compound, symmetry, system, functional, remark, result, measured
CaSiF6, R-3, -, PBE0, -, onset of strong absorption (10 per μm) 11.42 eV; reflectance at 589 nm 2.130 %; refractive index at 589 nm 1.342; extinction coefficient at 589 nm 0.000; refractive index at 193 nm 1.382; extinction coefficient at 193 nm 0.000, -
tetragonal zircon bismuth vanadate, #141, "(100) biaxial strain, ε = +1.6%", r2SCAN, -, volume 14.7 Å³ per atom, unstrained BiVO4 (I41/amd): volume = 14.63 Å³/atom (diffraction)
PdF2-type nickel fluoride, #205, parallel spin configuration, r2SCAN+rVV10, -, net moment 0.67 μB per atom, -
Ta2Ru, C2/m, -, PBEsol+DMFT, -, calculated band gap 0.00 eV, -
Nb10Pb7, P-31m, -0.8% biaxial strain in the (0001) plane, PBEsol, -, volume 20.5 Å³ per atom, -
triclinic BaPb, #2, -, PBEsol, doubtful: it relaxed to a cell whose proportions differ from the given one's by over 8%, elastic Debye temperature 147.0 K, -
Hf4MoN4, I4/m, -, PBEsol+DMFT, -, largest lasting moment of a d shell in the paramagnet 0.108 μB; largest instantaneous moment of a d shell 1.693 μB; mass enhancement of the quasiparticles 1.073, -
rhombohedral CsIrF₆, #166, "[0001] axis strained by +1.5%, remaining dimensions unchanged", PBEsol, -, "spin polarisation near the Fermi level -100 %; largest spin moment on one atom 1.235 μB; energy relative to the unstrained cell -0.158 meV/atom; uniaxial stress, positive in tension 0.395 GPa", -
B5N2PAs2, R3m, -, PBEsol, -, volume 10.1 Å³ per atom, -
tetragonal Be₈CoIrAl₂, #115, "[100] axis strained by +1%, remaining dimensions unchanged", PBEsol0, "doubtful: the k-points may have missed a band edge, or a crossing of bands", calculated band gap 1.30 eV, -
hexagonal Zr₂SiC, #194, "(0001) biaxial strain, ε = +0.5%", PBEsol, -, volume 15.9 Å³ per atom, -
orthorhombic zirconia, #62, 3 GPa, PBEsol, -, volume 20.5 Å³ per atom, ZrO2 (P21/c) at ambient pressure: volume = 11.70 Å³/atom (diffraction)